Compound & Space group & System & Theory & Result & lab value \\
\hline
enargite-type copper(I) tetrathiophosphate & - & - & hybrid DFT (HSE06) & calculated min. direct gap 2.34 eV & - \\
Rh3Sn & I4/mmm & - & DFT (r2SCAN) & average volume per atom 15.1 Å³/atom & - \\
Cu2I4SZr & I4/m & - & r²SCAN+rVV10 & ρ_calc 5.39 g/cm3; E_hull (compound itself excluded from the hull) 141 meV per atom; atomization energy per atom 3.52 eV per atom & - \\
ZnGeAsP & Pmc21 & - & a calculation of effective masses (r²SCAN on HSE06's structure, without spin-orbit coupling) & mean hole effective mass m_h* 0.35 m₀; electron DOS mass 0.37 m₀; m*_e along the lightest axis 0.12 m₀; heaviest principal electron mass 0.41 m₀; interband spacing to the next-higher band at the electron band edge 0.34 eV; hole DOS mass 0.50 m₀ & - \\
Li2MgN3Ni3 & P-62m & - & DFT (r2SCAN) & formation energy per atom -0.21 eV per atom & - \\
As4Ge4Ir6S9 & Cmc2_1 & - & DFT (r2SCAN) & formation energy per atom -0.58 eV per atom & - \\
LaMg2Ni & Cmcm & - & PBEsol with the coupling to phonons & linear specific heat coefficient 8.58 mJ/(mol K²) & - \\
ordered K0.5Li0.5Bi & P4/mmm & - & DFT (r2SCAN) & average volume per atom 28.9 Å³/atom & - \\
Br8Ga2Mg & P-1 & - & r²SCAN+rVV10 & ρ_calc 4.00 g/cm3; E_hull (compound itself excluded from the hull) 5 meV per atom; atomization energy per atom 2.93 eV per atom & - \\
B2PrRh3 & P6/mmm & - & DFT-PBEsol & current spin polarization P (majority minus minority) 0.0 %; plasma frequency ratio (largest/intermediate) 2.2 & - \\
Au2CaY & Fm-3m & - & DFT-PBE & formation energy per atom -0.83 eV per atom & - \\
BaP3 & P2_1/c & - & r²SCAN+rVV10 & average volume per atom 25.0 Å³/atom & - \\
BCl2KO3Zn2 & R32 & - & DFT (r2SCAN) & ρ_calc 2.67 g/cm3; E_hull (compound itself excluded from the hull) -10 meV per atom; atomization energy per atom 4.39 eV per atom & - \\
ScP (scandium monophosphide) & P-6m2 & - & DFT (r2SCAN) & formation energy per atom -1.35 eV per atom & ScP (Fm-3m): formation enthalpy = -343 kJ/mol (298 K, Knudsen effusion at 1767-2209 K) \\
GaPtSi & Pnma & wavelength: 633, thickness: 10 & PBE, from the optical spectrum & Drude plasma frequency 6.29 eV & - \\
Bi2HfMgO6 & P2_1/c & - & DFT (r2SCAN) & E_hull (compound itself excluded from the hull) 48 meV per atom & - \\
BaF5Hg2Na & I4/mcm & - & r²SCAN+rVV10 & average volume per atom 15.6 Å³/atom & - \\
Cd2P2Se6 (cadmium phosphorus triselenide) & R-3 & - & r²SCAN+D4 & ε(0) 11.8 & - \\
MgPb3 & Pm-3m & - & DFT-PBEsol & average volume per atom 27.9 Å³/atom & - \\
CuZnTeI & Pmm2 & - & DFT-PBE & magnetic moment 0.00 μB per atom & - \\
Y3Tc & Pnma & - & a learned potential, quasi-harmonic to first order, on a structure that the potential relaxed and DFT didn't & MLIP-predicted CLTE at room temperature, averaged over the three axes 8.7 10⁻⁶/K; mean α_L (ML potential, 300–1000 K) 8.9 10⁻⁶/K; Grüneisen parameter γ at room temperature (MLIP) 1.08; constant-volume temperature derivative of pressure at room temperature from a machine-learned force field 1.63 MPa/K; a-axis CTE at room temperature (MLIP) 13.8 10⁻⁶/K; MLIP-predicted axial thermal expansion coefficient α_b at room temperature 13.7 10⁻⁶/K & - \\
BiPO4 (bismuth orthophosphate) & P3_221 & temperature: 300 & Boltzmann equation in r²SCAN & avg. lattice thermal conductivity (LTC) at room temperature with the r2SCAN meta-GGA 1.48 W/(m·K); smallest principal value of the lattice thermal conductivity tensor at room temperature from the Boltzmann transport equation with r²SCAN 1.13 W/(m·K); κ_L,max/κ_L,min at room temperature (r2SCAN, BTE) 1.95; mean ratio of phonon line width to phonon frequency at room temperature (DFT-BTE, r2SCAN) 3.7 %; fractional contribution of intermode tunnelling to κ_ph at room temperature from the phonon Boltzmann equation in r2SCAN 21 % & - \\
K3SbTe3 & P2_13 & - & r²SCAN+rVV10 & formation energy per atom -0.93 eV per atom & - \\
CuSnCl3 & R3c & - & hybrid DFT (HSE06) & calculated min. direct gap 3.54 eV & - \\